First-principles data

| formula | space group | system | functional | remark | result | measured |
|---|---|---|---|---|---|---|
| cubic GeTiO3 | - | - | PBEsol | - | wavenumber of the lowest-lying optical phonon at the Brillouin zone centre (negative if imaginary) -238.6 cm⁻¹; mean electronic dielectric constant ε∞ 9.736; directionally averaged long-wavelength refractive index 3.120; Δn (ne − no) 0.000 | - |
| Na2GaBC2 | P-6m2 | - | SevenNet-0 (machine-learned potential) | - | heat of formation 0.50 eV atom⁻¹ | - |
| Mo3HfS8 | P-6m2 | - | r2SCAN+rVV10 | - | density of electronic states g(E) within roughly 0.4 eV on either side of the Fermi level 0.103 states/eV per atom | - |
| ZrTi3Mo4Si8 | C2 | -1.5% [100] uniaxial strain | PBE | - | calculated E_gap 0.00 eV | - |
| Heusler Co2FeGe | Fm-3m | - | PBE | doubtful | density of electronic states g(E) within roughly 0.2 eV on either side of the Fermi level 0.623 states/eV per atom; spin polarization around the Fermi energy -39.87 % | - |
| SrMgS2 | R-3m | - | PBE | - | electron effective mass 0.45 m_e | - |
| ZnCdNi4O8 | F-43m | - | LDA | - | magnetic moment per atom 0.25 μB/atom | - |
| Ba2TiSnO6 | P4/mmm | lattice parameters set to Sr2TiSnO6 values | PBEsol | doubtful | hole effective mass mh* harmonically averaged over directions 1.048 m_e | - |
| ScAlCO | R3m | at a pressure of 20 GPa | rev-vdW-DF2 | - | volume 11.8 Å^3/atom | ScAlCO (R-3m) at ambient pressure: volume 11.55 Å³/atom (293 K, diffraction) |
| NiCu7In4 | P-3m1 | - | PBEsol | - | density of electronic states g(E) within roughly 0.4 eV on either side of the Fermi level 0.264 states/eV per atom | - |
| β-WSi2 | - | - | HSEsol | - | calculated lowest direct band-gap energy E_dir 1.102 eV | - |
| W3GeSi5 | Cm | +1.2% (001) biaxial strain | PBEsol | - | volume 13.9 Å^3/atom | - |
| Co3Pd | P-3m1 | -3% [0001] uniaxial strain | PET-OMat-S (machine-learned potential) | - | strain energy 9.021 meV per atom; stress along the uniaxial loading direction (positive for tension) -8.129 GPa | - |
| Zn2LaSbO6 | R-3 | - | PBEsol | - | density ρ 6.004 g/cm3; average nearest-neighbor distance 2.035 Å; lattice constant a 5.310 Å; unit-cell parameter c 16.56 Å; average of the 9 shortest interatomic distances from the Zn site 2.483 Å | - |
| SiSn | Cm | -2% [010] uniaxial strain | GFN1-xTB (tight binding) | - | strain energy 2.553 meV per atom; stress along the uniaxial loading direction (positive for tension) -1.293 GPa | - |
| WN | P63/mmc | - | PBE | - | speed of sound (longitudinal, polycrystalline) 6.582 km s⁻¹; speed of sound (shear waves, polycrystal) 3.844 km s⁻¹; Debye characteristic temperature from elastic data 587.3 K | - |
| WO3 | Cmcm | shear strain of +1.5% between the [001] and [100] directions | PBE | - | calculated lowest direct band-gap energy E_dir 1.441 eV | unstrained WO3 (P21/c): smallest direct gap 3.5 eV (direct optical gap, photoelectrochemical) |
| Ti6GaSb | P-6m2 | at a pressure of 2.5 GPa | PBEsol | - | density of electronic states g(E) within roughly 0.2 eV on either side of the Fermi level 1.003 states/eV per atom | - |
| Cu2Al2Se3Te | C2 | - | PET-OMAD-S (machine-learned potential) | - | volume 22.6 Å^3/atom | - |
| WMoS2Te2 | P3m1 | - | HSE06 | - | calculated E_gap 0.92 eV | - |
| ZnO | - | two-dimensional structure | HSE06 | - | calculated lowest direct band-gap energy E_dir 4.512 eV | - |
| ScInO3 | R3c | - | PBEsol | - | polycrystalline shear modulus in the Voigt-Reuss-Hill approximation 70.42 GPa; Young's modulus E in the Hill approximation 186.3 GPa; c11 294.1 GPa; c12 153.9 GPa; c13 119.1 GPa | - |
| CoNiIn | P3m1 | +3% biaxial strain in the (0001) plane | LDA | - | magnetic moment per atom 0.38 μB/atom | - |
| Pt2InP | Pmn21 | -1% uniaxial strain along [001] | PBEsol | - | density of electronic states g(E) within roughly 0.2 eV on either side of the Fermi level 0.320 states/eV per atom; strain energy 0.731 meV per atom; stress along the uniaxial loading direction (positive for tension) -1.401 GPa | - |
| Al2NP | R3m | - | PBEsol | without LO-TO splitting | highest-frequency Γ mode without LO–TO splitting 641 cm⁻¹ | - |
| Hf2TiO6 | P-3m1 | - | vdW-DF2 | doubtful: it includes the strain energy of another functional's geometry | heat of formation -3.49 eV atom⁻¹ | - |
| B31 NiSi | - | uniaxial strain ∥ [001]: +2.4%, transverse dimensions constant | PBE | - | density of electronic states g(E) within roughly 0.2 eV on either side of the Fermi level 0.312 states/eV per atom; strain energy 4.837 meV per atom; stress along the uniaxial loading direction (positive for tension) 5.115 GPa | - |
| WMoS4 | Pm | - | PBE+D3(BJ) | - | heat of formation -0.99 eV atom⁻¹ | - |
| RuNiAg2 | R3m | - | PW91 | doubtful: it includes the strain energy of another functional's geometry | heat of formation 0.27 eV atom⁻¹ | - |
| GaAlO3 | R3c | - | PBE | doubtful: it includes the strain energy of another functional's geometry | heat of formation -2.37 eV atom⁻¹ | - |
| Zn2AsI | R3m | +2% biaxial strain in the (0001) plane, other dimensions held | PBEsol | - | average nearest-neighbor distance 2.488 Å; shortest bond length from As to its first coordination sphere 2.348 Å; first-shell As bond distance (max.) 2.449 Å | - |
| Mg2CdZnS4 | P4/mmm | - | r2SCAN | - | density ρ 4.067 g/cm3; average nearest-neighbor distance 2.624 Å; lattice constant a 5.249 Å; unit-cell parameter c 5.256 Å; average of the 6 shortest interatomic distances from the S site 2.626 Å | - |